At the PET-OMAD-S (machine-learned potential) level, HfSi5N8 (F-43m) shows a formation energy per atom of -1.1 eV/atom.

At the DFT (PBE) level, CaIn2SbP (P63mc) shows a formation energy per atom of -0.5 eV/atom.

According to PW91, ordered Hf0.5Ti0.5O2 (P-4m2) (remark: doubtful: it includes the strain energy of another functional's geometry) has a formation energy per atom of -3.2 eV/atom. In the lab, HfTiO4 (orthorhombic alpha-PbO2 type, disordered, Pbcn) shows a formation enthalpy of -2034 kJ/mol (powder, 298 K, oxide-melt solution calorimetry with tabulated oxide enthalpies).

At the MACE-MPA-0 (machine-learned potential) level, CsCrP2Se7 (C2) shows a formation energy per atom of -0.4 eV/atom.

At the rev-vdW-DF2 level, HfSnNbSe6 (P3m1) shows a formation energy per atom of -0.8 eV/atom.

At the DFT (LDA) level, SrGa2O4 (Cc) (remark: doubtful: it includes the strain energy of another functional's geometry) shows a formation energy per atom of -2.4 eV/atom.

According to DFT (PBEsol), In2S3 (indium sulfide) (Cc) has a formation energy per atom of -0.6 eV/atom. Experiment gives In2S3 (I41/amd) a formation enthalpy of -85 kcal/mol (298 K).

According to MACE-MPA-0 (machine-learned potential), IrAl3 (Pmm2) has a formation energy per atom of -0.5 eV/atom.

According to AM05, K3Mo2O7Br (P63/mmc) (remark: doubtful: it includes the strain energy of another functional's geometry) has a formation energy per atom of -2.1 eV/atom.

According to DFT (PBE), TiSi2O6 (C222) (C222 order with 33% unlike pairs) (remark: doubtful: it includes the strain energy of another functional's geometry) has a formation energy per atom of -2.8 eV/atom.

At the PET-OMAD-S (machine-learned potential) level, ZrSi6C4Ge3 (R3m) shows a formation energy per atom of 0.1 eV/atom.

At the rev-vdW-DF2 level, NbPC (R-3m) shows a formation energy per atom of 0.4 eV/atom.

According to DFT (PBEsol), Mg4Cu3O7 (R-3m) (remark: doubtful: it includes the strain energy of another functional's geometry) has a formation energy per atom of -1.8 eV/atom.

According to PBE+D4, LiGaSSe (P3m1) has a formation energy per atom of -0.7 eV/atom.

According to MACE-MPA-0 (machine-learned potential), MoAs (molybdenum monoarsenide) (P63/mmc) has a formation energy per atom of -0.2 eV/atom.

At the PET-OMat-S (machine-learned potential) level, Mg3Ge (P63/m) shows a formation energy per atom of -0.1 eV/atom.

According to DFT (PBE), ordered SnS0.5Se0.5 (P21/c) (remark: doubtful: it includes the strain energy of another functional's geometry) has a formation energy per atom of -0.4 eV/atom.

At the SCAN level, InLi3S2 (Cmme) (remark: doubtful: it includes the strain energy of another functional's geometry) shows a formation energy per atom of -0.9 eV/atom.

According to DFT (PBEsol), Pb3C2Ge (Pm) (remark: doubtful: it includes the strain energy of another functional's geometry) has a formation energy per atom of 1.2 eV/atom.

According to DFT (r2SCAN), Ag2CdPb (F-43m) has a formation energy per atom of 0.1 eV/atom.

According to DFT (PBEsol), YPtMg (P-62m) has a formation energy per atom of -0.9 eV/atom.

At the MACE-MPA-0 (machine-learned potential) level, Ag8O3S (P-42m) (remark: doubtful: it relaxed to a cell whose proportions differ from the given one's by over 8%) shows a formation energy per atom of -0.2 eV/atom.

At the PET-MAD-S 1.6 (machine-learned potential) level, In2AuBi (F-43m) shows a formation energy per atom of 0.1 eV/atom.

According to DFT (PBE), Zn6S5Se (P3m1) has a formation energy per atom of -0.8 eV/atom.

At the DFT (PBEsol) level, Ca3Ga (Fm-3m) shows a formation energy per atom of -0.1 eV/atom.

According to DFT (PBEsol), ordered Ge0.8Si0.2 (C2/m) has a formation energy per atom of 0.0 eV/atom.

At the DFT (PBE) level, Ir2ZnGa2 (I4/mmm) shows a formation energy per atom of -0.1 eV/atom.

According to DFT (PBEsol), Pb2ZrGeO6 (Amm2) has a formation energy per atom of -2.0 eV/atom.

According to DFT (LDA), ordered Si0.5Sn0.5 (C2/c) has a formation energy per atom of 0.2 eV/atom.

At the MACE-MPA-0 (machine-learned potential) level, Pb2SnTiO6 (P4mm) (relaxed from P4mm) shows a formation energy per atom of -2.0 eV/atom.

At the DFT (PBE) level, ordered GeZr0.5Ti0.5O3 (Fm-3m) shows a formation energy per atom of -2.0 eV/atom.

According to rev-vdW-DF2, TaNb2N3 (P-6m2) has a formation energy per atom of -1.4 eV/atom.